crystal	symmetry	system	method	result	observed
Nb₅CN₄	R3̄m	at 15 gigapascals	DFT (r2SCAN)	D(E) averaged from about 0.2 eV below to about 0.2 eV above E_F 0.389 states/eV per atom	-
NbPt3	Pm-3m	-	r2SCAN+SOC	cell volume per atom 16 Å^3/atom	NbPt3 (P21/m): volume 15.35 Å³/atom (diffraction)
P	R3̄m	at 6 gigapascals	HSE06+D3	calculated E_gap 0.9 eV	P (bulk phosphorene (black phosphorus)) at ambient pressure: band gap 0.3 eV (298 K, bulk)
Ti-Co-Al compound TiCo₅Al₄	P4/mmm	ε_[110] = +3%, uniaxial	OFR2	D(E) averaged from about 0.2 eV below to about 0.2 eV above E_F 0.372 states/eV per atom; spin polarisation of the electronic states near the Fermi level 30.00 %; largest on-site spin moment 0.454 μB	-
MnSO4	Cmcm	-3.6% biaxial strain in the (001) plane	optB86b-vdW	largest on-site spin moment 4.530 μB	unstrained MnSO4 (Cmcm): ordered moment 4.8 μB (for Mn, 4.2 K, neutron powder diffraction)
magnesium cadmium zinc selenide Mg₂CdZn₂Se₅	I4̄m2	lattice fixed to that of Mg₂CdZn₂S₅	hybrid DFT (HSE06)	calculated direct gap E_g,dir 3.224 eV	-
strontium iron zirconium oxide SrFe₂ZrO₆	P4/mmm	-	DFT (PBEsol)	formation energy -2.1 eV/atom	-
ordered InSe₀.₅S₀.₅	P6̄m2	-	GW (G0W0 from PBEsol)	calculated E_gap 1.1 eV	-
Ca2TeF2	P-3m1	-1% biaxial strain in the (11-20) plane	DFT (r2SCAN)	calculated E_gap 1.9 eV	-
Co-Ag-Cu compound Co₂Ag₂Cu₃	I4mm	-	DFT (r2SCAN)	largest on-site spin moment 2.067 μB	-
potassium lanthanum tin oxide KLaSn₂O₆	P4/mmm	ε_[100] = -1.2%, uniaxial	DFT (r2SCAN)	cell length c 8.194 Å; density ρ 6.367 g/cm3; mean distance to the closest neighbouring atom 2.181 Å; shortest O–neighbor distance in the first coordination shell 2.009 Å; maximum distance from O to its first-shell neighbors 2.088 Å; average transverse strain 0.276 %	-
magnesium titanium tantalum oxide MgTi₂TaO₆	R3	-	DFT (r2SCAN)	cell volume per atom 11 Å^3/atom	-